| crystal | symmetry | system | measured | method | remark | V/N [A^3/atom] |
|---|---|---|---|---|---|---|
| Pt0.75Sc2.25In | Pm-3m | configurationally random alloy | - | r²SCAN | The cell didn't keep the structure that is given, since its atoms moved up to 2.8 Å from their sites and it was strained by 13%, so its values are those of a distorted form | 22 |
| Ge0.75Mg0.25Se | Immm | configurationally random alloy | - | r²SCAN+rVV10 | The cell didn't keep the structure that is given, since the atoms of one kind of site moved 0.13 Å together, so its values are those of a distorted form; The semilocal gap was 0.16 eV narrower at other k-points than at the end members' valleys, so the gap is too wide by about that | 22 |
| ZrTe1.5S1.5 | P21/m | random alloy | - | r²SCAN+rVV10 | - | 26 |
| Cu2Zn0.25Mn0.75SiS4 | Pmn21 | random alloy | - | r²SCAN | - | 18 |
| Lu6Ge4O17 | P2/c | - | volume = 13.47 Å³/atom (diffraction) | r²SCAN | - | 14 |
| Ta2V0.75Mg0.25O6 | P42/mnm | random alloy | - | r²SCAN+U | - | 12 |
| Ti0.5Cr1.5GeC | P63/mmc | random alloy | - | r²SCAN | - | 12 |
| TiSe2O6 | R3 | - | TiSe2O6 (P21/c): volume = 13.75 Å³/atom (diffraction) | r²SCAN+rVV10 | - | 14 |
| LuNi0.75Cr0.25O3 | P21/c | configurationally random alloy | - | r²SCAN+U | - | 10 |
| Ta0.25Nb1.75O5 | C2/c | configurationally random alloy | - | r²SCAN | - | 12 |
| Zn2CdMgTe4 | I-42m | - | - | r²SCAN+rVV10 | - | 31 |
| bytízite (Cu3SbSe3) | - | - | volume = 20.70 Å³/atom (diffraction) | r²SCAN | - | 21 |
| Mg0.5Zn0.5Se | P63mc | configurationally random alloy | - | r²SCAN+rVV10 | - | 24 |
| gamma-TaON | - | - | volume = 13.51 Å³/atom (diffraction) | r²SCAN | - | 13 |
| RuCu2Cl6 | R-3 | - | - | r²SCAN+rVV10 | - | 21 |
| PtCu2Y2Ba3O10 | C2/m | - | volume = 14.38 Å³/atom (diffraction) | r²SCAN | - | 14 |
| IrRuO4 | Cmmm | - | - | r²SCAN | - | 11 |
| HfGe2O6 | C2/c | - | - | r²SCAN | - | 14 |
| triclinic IrTe2 | - | - | IrTe2 (C2): volume = 23.77 Å³/atom (100 K, diffraction) | r²SCAN+rVV10 | - | 24 |
| GdGa0.25Sc0.75O3 | Pnma | configurationally random alloy | - | r²SCAN | - | 12 |
| Si2.611Te0.389N4 | P63/m | random alloy | - | r²SCAN | The cell didn't keep the structure that is given, since its atoms moved up to 1.3 Å from their sites, so its values are those of a distorted form | 11 |
| SrCoSi | P4/nmm | - | - | r²SCAN+rVV10 | - | 22 |
| Ti3La4O12 | R-3 | - | volume = 12.33 Å³/atom (diffraction) | r²SCAN | - | 12 |
| Pd0.75Ni0.25Te2 | P-3m1 | configurationally random alloy | - | r²SCAN+rVV10 | - | 24 |
| Ga0.867Ru0.133As | F-43m | random alloy | - | r²SCAN | - | 22 |
| LuBr3 | R-3 | - | - | r²SCAN+rVV10 | - | 32 |
| CrTeBr | P3m1 | - | - | r²SCAN+rVV10 | - | 27 |
| Cr0.25Fe0.75B4 | Pnnm | configurationally random alloy | - | r²SCAN | - | 7 |
| Mo3WS8 | P-6m2 | - | - | r²SCAN+rVV10 | - | 18 |
| MoN2 | P-6m2 | - | - | r²SCAN | - | 9 |
| CeRu3B2 | P6/mmm | - | volume = 13.19 Å³/atom (diffraction) | r²SCAN | - | 13 |
| TaRhTe2 | P21/c | - | - | r²SCAN+rVV10 | - | 24 |